Compound	Symmetry	Case	Theory	Remark	Result	lab value
film of hexagonal CdS(112̄0) on rhombohedral Ba₃W₂O₉(011̄2)	-	-	r²SCAN+rVV10	-	work of separation 0.376 J/m²; shortest distance across 2.31 Å; interface dipole 0.734 eV	-
film of cubic Ag₂O(100) on tetragonal PrOI(001)	-	-	r²SCAN+rVV10	-	work of separation 0.528 J/m²; shortest distance across 2.79 Å; interface dipole 0.806 eV	-
hexagonal Tm(0001)/cubic Cs₂GeF₆(111) stack	-	-	r²SCAN+rVV10 with HSE06 band edges	this method failed a lab check: a barrier's change between two metals on one substrate; 4f levels left out	electron barrier 0.376 eV; hole barrier 8.42 eV	-
Ir/AlAs(110) stack	-	-	r²SCAN	-	interface energy 0.645 J/m²	-
film of cubic Nb₃Al₂C(110) on cubic BaSnO₃(110)	-	-	r²SCAN+rVV10	-	shortest distance across 1.77 Å; interface dipole -0.581 eV	-
orthorhombic MgGeN₂(010) deposited on cubic AlAs(110)	-	-	r²SCAN+rVV10 with HSE06 band edges	-	valence offset (film less substrate) -1.72 eV; conduction offset (film less substrate) 0.463 eV	-
Fe(110) on TiN(110)	-	-	r²SCAN+rVV10	-	work of separation 3.73 J/m²; work of adhesion (at most twice the metal's surface energy) 3.73 J/m²; contact angle 71.7 degrees; spacing 1.96 Å	-
hexagonal ZnO(101̄0) deposited on monoclinic ScNbO₄(010)	-	-	r²SCAN+rVV10 with HSE06 band edges	-	valence offset (film less substrate) 1.13 eV; conduction offset (film less substrate) -1.49 eV	-
cubic SrS(100) deposited on cubic SrZrO₃(100)	-	-	r²SCAN+rVV10 with HSE06 band edges	-	valence offset (film less substrate) 1.63 eV; conduction offset (film less substrate) 0.200 eV	-
F-43m GaAs(111)B on P-3m1 La2O2S(0001)	-	-	r²SCAN+rVV10 with HSE06 band edges	-	valence offset (film less substrate) 1.68 eV; conduction offset (film less substrate) -1.10 eV	-
film of cubic PbTe(110) on hexagonal MnTe(112̄0)	-	-	r²SCAN+rVV10	-	work of separation 0.439 J/m²; shortest distance across 2.85 Å; interface dipole -0.468 eV	-
MnB	Cmcm	-	r²SCAN	-	magnetic moment 1.04 μB/atom	saturation moment per atom 0.77 μB (10 K, vibrating-sample magnetometry)
film of tetragonal Cu₂ZnSiTe₄(001) on trigonal CaMg₂N₂(0001)	-	-	r²SCAN+rVV10	-	work of separation 0.846 J/m²; shortest distance across 1.96 Å; interface dipole 1.24 eV	-
SiC(110) [F4̄3m] deposited on cubic C(111), coincidence cell 2	-	-	r²SCAN+rVV10 with HSE06 band edges	-	valence offset (film less substrate) -0.889 eV; conduction offset (film less substrate) -3.97 eV	C on SiC (4H): Schottky barrier for holes 2.7 eV (graphite multilayer contact, solid state graphitization), Schottky barrier for electrons 0.85 eV (few-layer graphene contact, exfoliated)
cubic AlSb(110) deposited on cubic PbS(110), coincidence cell 3	-	-	r²SCAN+rVV10 with HSE06 band edges	-	valence offset (film less substrate) 0.500 eV; conduction offset (film less substrate) 1.61 eV	-
Pb₃BiGaZrTi₂O₁₂	P4₂mc	-	r²SCAN	-	volume 13.3 Å³/atom	-
body-centered tetragonal In(101)/orthorhombic SrSnO₃(010) stack, coincidence cell 3	-	-	r²SCAN+rVV10 with HSE06 band edges	this method failed a lab check: a barrier's change between two metals on one substrate	electron barrier 0.127 eV; hole barrier 3.45 eV	-
film of cubic Ir(110) on TaN(101̄0) [P6̄m2]	-	-	r²SCAN+rVV10	-	work of separation 3.10 J/m²; shortest distance across 2.03 Å; contact potential -0.230 eV	-
film of perovskite Ti₃AlN(100) on cubic ScF₃(100)	-	-	r²SCAN+rVV10	-	shortest distance across 1.98 Å; interface dipole -1.17 eV	-
film of cubic RbCaF₃(110) on cubic CdSe(110)	-	-	r²SCAN+rVV10	-	work of separation 0.730 J/m²; shortest distance across 2.24 Å; interface dipole -0.166 eV	-
Ti₆IrGa	Pm3̄	(2 2 1)-oriented surface	PBEsol	-	surface energy 2.23 J/m2	-
YBiHf₂O₈	P1̄	-	r²SCAN, harmonic	-	lowest optical phonon at Γ (negative if imaginary) by r2SCAN 61 cm⁻¹; highest phonon at Γ without the LO shift by r2SCAN 757 cm⁻¹; lowest phonon among the waves that double the cell (negative if imaginary) by r2SCAN 41 cm⁻¹; most imaginary phonon (negative, or 0 if there is none) by r2SCAN 0 cm⁻¹; top of the phonon spectrum by r2SCAN 765 cm⁻¹; mean phonon frequency by r2SCAN 341 cm⁻¹	-
fcc Cu(111)/4H-CdBr₂(0001) [4H polytype] stack	-	-	r²SCAN+rVV10 with HSE06 band edges	this method failed a lab check: a barrier's change between two metals on one substrate	electron barrier 0.247 eV; hole barrier 3.64 eV	-
cubic LiCl(100) deposited on orthorhombic GeS(100)	-	-	r²SCAN+rVV10 with HSE06 band edges	-	valence offset (film less substrate) -2.61 eV; conduction offset (film less substrate) 3.60 eV	-
cubic Xe(100) deposited on sillenite Bi₁₂SiO₂₀(100)	-	-	r²SCAN+rVV10 with HSE06 band edges	-	valence offset (film less substrate) -1.52 eV; conduction offset (film less substrate) 2.07 eV	-
pyrochlore La₂Zr₂O₇(110) deposited on orthorhombic YAlO₃(001)	-	-	r²SCAN+rVV10 with HSE06 band edges	-	valence offset (film less substrate) 0.827 eV; conduction offset (film less substrate) -0.982 eV	-
cubic K₂SiF₆(110) deposited on orthorhombic MoO₃(100)	-	-	r²SCAN+rVV10 with HSE06 band edges	-	valence offset (film less substrate) -0.717 eV; conduction offset (film less substrate) 6.28 eV	-
HgGa₂O₄	Fd3̄m	-	HSE06 with spin-orbit coupling where it matters, over all directions	-	electron effective mass 0.22 m_e	-
Cmc21 BaMgF4(010) on Fd-3m ZnGa2O4(110)	-	-	r²SCAN+rVV10 with HSE06 band edges	-	valence offset (film less substrate) -2.47 eV; conduction offset (film less substrate) 2.58 eV	-
P-6m2 WC(10-10) on R-3m PdCoO2(01-15)	-	-	r²SCAN+rVV10	-	work of separation 3.47 J/m²; shortest distance across 1.45 Å; contact potential 1.21 eV	-
hexagonal AlN(112̄0) deposited on orthorhombic Ca₂SiO₄(010)	-	-	r²SCAN+rVV10 with HSE06 band edges	-	valence offset (film less substrate) 0.391 eV; conduction offset (film less substrate) 0.105 eV	-
hexagonal MoTe₂(0001) deposited on rhombohedral Sb₂TeSe₂(0001)	-	-	r²SCAN+rVV10 with HSE06 band edges	-	valence offset (film less substrate) -0.116 eV; conduction offset (film less substrate) 0.589 eV	-